Computed values

PBE+U predicts that CoCrVO5 [C2/c] has a volume of 12.2 Å³ per atom.
HSEsol predicts that CsBa3GeCl3 [Pmmm] has a volume of 36.7 Å³ per atom.
r2SCAN+rVV10 gives KSi2N3 [Imm2] a volume of 11.1 Å³ per atom.
r²SCAN predicts that Cs2Tl7F9 [P3] has a volume of 23.8 Å³ per atom.
r²SCAN gives Ba2Fe2O5 [P-6m2] a volume of 16.0 Å³ per atom.
r2SCAN+rVV10 predicts that La6OsBi2 [P-62m] has a volume of 32.0 Å³ per atom.
r²SCAN gives Mg3SiO5 [R-3] a volume of 12.2 Å³ per atom.
HSE06+D3 predicts that KSbS2 [Pna21] has a volume of 27.3 Å³ per atom.
vdW-DF2 predicts that NO3Br [Cmc21] has a volume of 17.8 Å³ per atom.
r2SCAN+rVV10 predicts that Cu7O8 [P-1] has a volume of 10.6 Å³ per atom.
r2SCAN+U predicts that CuMnO3 [P-1] has a volume of 9.7 Å³ per atom.
r2SCAN+U predicts that ZnFeVO4 [Imma] has a volume of 10.7 Å³ per atom.
GGA-PBE predicts that Na2Ir3B5 [C2] has a volume of 14.1 Å³ per atom.
r²SCAN gives NaCr2O4 [Pnma] a volume of 9.7 Å³ per atom.
r2SCAN+rVV10 predicts that NaSnC3 [P-3m1] has a volume of 16.8 Å³ per atom.
r²SCAN gives β-CrPO4 [Cmcm] a volume of 10.3 Å³ per atom. Experimentally, CrPO4 (Imma) has a volume of 11.74 Å³/atom (diffraction).